Simulation summary

Ca<sub>4</sub>Zn<sub>3</sub>HgAs<sub>4</sub> (No. 1) by r2SCAN+D3(BJ)-ATM -> volume 23.1 Å³ per atom
Al<sub>2</sub>PSb (No. 160) by PET-OMAD-S+D3(BJ) (machine-learned potential) -> volume 23.8 Å³ per atom
Li3Cu2 (Fmmm) by DFT (PBEsol) -> volume 14.4 Å³ per atom
Li<sub>3</sub>Tl (No. 225), at 3 GPa by DFT (PBEsol) -> volume 16.2 Å³ per atom; vs experiment: Li3Tl (Fm-3m) at ambient pressure: volume 18.55 Å³/atom (diffraction)
Ag<sub>2</sub>BrI (No. 101) by r2SCAN+D3(BJ) -> volume 31.1 Å³ per atom
tetragonal lead titanium oxide, +1% biaxial strain in the (100) plane by PET-OMAD-S+D3(BJ) (machine-learned potential) -> volume 12.2 Å³ per atom; vs experiment: unstrained PbTiO3 (P4mm): volume 12.62 Å³/atom (298 K, diffraction)
omega-titanium, +1.5% uniaxial strain along [0001] by optB88-vdW -> volume 16.9 Å³ per atom; vs experiment: unstrained Ti (P63/mmc): volume 17.66 Å³/atom (diffraction)
NaCl (common salt), +1.6% biaxial strain in the (110) plane by DFT (LDA) -> volume 21.0 Å³ per atom; vs experiment: unstrained NaCl (Fm-3m): volume 22.43 Å³/atom (298 K, diffraction)
Mg2Zn2STe3 (Cm) by DFT (r2SCAN) -> volume 28.3 Å³ per atom
scrutinyite (plumbic oxide), -1% uniaxial strain along [100] by SCAN -> volume 13.8 Å³ per atom; vs experiment: unstrained PbO2 (Pbcn): volume 13.49 Å³/atom (diffraction)
YSc<sub>2</sub>In<sub>3</sub>N<sub>6</sub> (No. 164) by rMS-RPBEl -> volume 12.8 Å³ per atom
Cs2ThPbSeS3 (Pm) by hybrid DFT (HSE06) -> volume 33.1 Å³ per atom
CrSnO<sub>2</sub> (No. 194), -0.75% biaxial strain in the (11-20) plane by DFT (r2SCAN) -> volume 13.1 Å³ per atom
Sn2Ge3Si3 (Pm) by GFN1-xTB (tight binding) -> volume 25.0 Å³ per atom
Pt<sub>5</sub>AlP (No. 123) by DFT (PBEsol) -> volume 14.8 Å³ per atom
PtZn<sub>2</sub> (No. 164) by CHGNet 0.3.0 (machine-learned potential) -> volume 15.3 Å³ per atom
KGaSSe (C2/m) by r2SCAN+rVV10 -> volume 25.6 Å³ per atom
GaAlAsSb (Pmm2), -0.8% biaxial strain in the (001) plane by SG4 -> volume 25.4 Å³ per atom
MgK2ZnH4F2 (I4/mmm) by DFT (r2SCAN) -> volume 12.5 Å³ per atom
LaPdZnGe<sub>2</sub> (No. 119) by hybrid DFT (HSE06) -> volume 19.3 Å³ per atom
Rb<sub>2</sub>AuI (No. 63) by PET-MAD-S 1.6 (machine-learned potential) -> volume 43.4 Å³ per atom
BaAuNiAs2 (I-4m2) by SevenNet-0 (machine-learned potential) (remark: doubtful: it relaxed to a cell whose proportions differ from the given one's by over 8%) -> volume 22.5 Å³ per atom
TiCu<sub>3</sub>Ga<sub>4</sub> (No. 123) by DFT (r2SCAN) -> volume 13.9 Å³ per atom
Li2BaSe2 (I4/mmm) by SCAN+rVV10 -> volume 22.7 Å³ per atom